How well do first-principles methods describe Sm4Mo4O11 (Pbam)?

Volume
- calculated, r2SCAN+U: 13.45 Å³/atom
- lab: 13.16 Å³/atom (293 K, diffraction)